Simulation summary

## NbVS4 in C2/m
HSE06+D3(BJ) results
total magnetic moment per atom: 0.33 μB/atom

## Ba2MnPtN in P4/mmm, under 4 GPa
DFT (LDA) results
total magnetic moment per atom: 0.00 μB/atom

## L10 CoPt in P4/mmm, +1.5% biaxial strain in the (001) plane
rSCAN results
total magnetic moment per atom: 1.23 μB/atom
experimental value: unstrained CoPt (P4/mmm): net moment = 1.2 μB/atom

## Fe5CoNi in Cm, (100)-plane biaxial strain: -4.5%
DFT-r2SCAN results
total magnetic moment per atom: 2.37 μB/atom

## PdCo2PtGe2 in Amm2
DFT-PBEsol results
total magnetic moment per atom: 0.00 μB/atom

## α-oxygen (O), [010] axis strained uniaxially by -1%
rVV10 results
remark: doubtful: a reported test of magnetic order or of stability may not show what is said of it
total magnetic moment per atom: 1.00 μB/atom

## Fe3Co3Pt2 in Pmm2
DFT-r2SCAN results
total magnetic moment per atom: 1.91 μB/atom

## Co3Pt2Cu in C2/m
vdW-DF-cx results
total magnetic moment per atom: 0.95 μB/atom

## MnPtNi2N in P4/mmm, magnetic configuration: parallel
WC results
total magnetic moment per atom: 0.82 μB/atom

## M-gadolinium orthoniobate, +3% biaxial strain in (001), no Poisson relaxation
DFT-r2SCAN results
total magnetic moment per atom: 1.17 μB/atom

## RbPrO2 in R-3m
mBEEF results
total magnetic moment per atom: 0.50 μB/atom

## Pt2VS6 in C2/m
rVV10 results
total magnetic moment per atom: 0.11 μB/atom

## Re2SSeTe2 in R3m
DFT-HSE06 results
total magnetic moment per atom: 0.33 μB/atom

## Fe3Ir in P4/mmm, +3.6% biaxial strain in (001), no Poisson relaxation
DFT-PBEsol results
total magnetic moment per atom: 2.26 μB/atom

## TaRuCoGa in F-43m
DFT-r2SCAN results
total magnetic moment per atom: 0.25 μB/atom

## Fe2Pd3Ni3 in Pm, (001)-plane biaxial strain: +1.5%
LDA (VWN) results
total magnetic moment per atom: 1.04 μB/atom

## MnPtCu2 in P4/mmm, at 2.5 GPa
DFT-HSE06 results
total magnetic moment per atom: 1.19 μB/atom

## La2CrAlO6 in P4/mmm, using the Ac2CrAlO6 cell parameters
mTASK results
total magnetic moment per atom: 0.30 μB/atom

## UPtSn in P-62m
LDA (VWN) results
total magnetic moment per atom: 0.86 μB/atom

## Mn3Co3Ni2 in Immm, +3% biaxial strain in (100), no Poisson relaxation
DFT-r2SCAN results
total magnetic moment per atom: 2.00 μB/atom

## Ce2Li2O2TeS in Imma
DFT-HSE06 results
total magnetic moment per atom: 0.25 μB/atom

## V3Mn2ReCo3Pt3 in P-1, (100)-plane biaxial strain: -1.5%
DFT-PBEsol results
remark: doubtful
total magnetic moment per atom: 0.26 μB/atom

## VTi2Si2C5 in P3m1
revTPSS results
total magnetic moment per atom: 0.06 μB/atom

## Mn3Cu2Cd3 in Immm
DFT-PBEsol results
total magnetic moment per atom: 1.36 μB/atom

## Cr2Cu5Ni in I4/mmm, using the Cr2Co5Ni cell parameters
DFT-PBEsol results
total magnetic moment per atom: 1.00 μB/atom

## beta2-Na2UF6
DFT-PBEsol results
total magnetic moment per atom: 0.22 μB/atom

## CaCoNiPb2 in P42/mmc
DFT (LDA) results
total magnetic moment per atom: 0.22 μB/atom

## CoCu7 in Fm-3m
DFT-PBEsol results
remark: not the ground state
total magnetic moment per atom: 0.12 μB/atom

## Y4V3GaO12 in P-1
DFT-r2SCAN results
total magnetic moment per atom: 0.30 μB/atom

## CuCl2 (cupric chloride) in P21/c
rVV10 results
total magnetic moment per atom: 0.33 μB/atom

## FeCoPdNi in P2/m
AM05 results
total magnetic moment per atom: 1.37 μB/atom
experimental value: FeCoPdNi (alloy, Fm-3m): saturation moment per atom = 1.453 μB (50 K, isothermal magnetization)

## CmPt2 in Fd-3m, under 12 GPa
DFT (LDA) results
total magnetic moment per atom: 2.28 μB/atom